Computed values

Within HSE06 hybrid DFT, β-Na2S2 is found to have an E_f of -0.92 eV/atom. Experimentally, it has a formation enthalpy of -398 kJ/mol (powder, 298.15 K, experimental value quoted from the National Bureau of Standards tables).

HgF (I4/mmm) was studied in HSE06+D3, where its calculated E_g^dir equals 3.78 eV.

Within G0W0@r2SCAN, alpha-MgH2 (on the r2SCAN structure) is found to have a calculated E_g^dir of 7.25 eV.

uvarovite (Ca3Cr2Si3O12) was studied in HSE06 hybrid DFT, where its E_f equals -2.96 eV/atom. In experiments on it, the formation enthalpy is -6034.6 kJ/mol (uvarovite, 298 K).

CsCl-type CsI was studied in rVV10, where its mean atomic volume equals 46.9 Å3/atom. Experimentally, it has a volume of 47.62 Å³/atom (diffraction).

Within DFT (PBEsol), brucite Mg(OH)2 (P-3m1) (remark: the highest polar mode's) is found to have a zone-center transverse-optic mode frequency ω_TO of 3675 cm^-1.

Within G0W0@r2SCAN, β-CdTeO3 (on the r2SCAN structure) is found to have a calculated E_g^dir of 4.45 eV.

ZnSe was studied in r2SCAN meta-GGA, where its elastic stiffness constant C33 equals 90.6 GPa, its elastic stiffness constant C44 equals 42.4 GPa and its elastic stiffness constant C66 equals 42.4 GPa. Experiment gives it a C44 of 44.05 GPa (single crystal).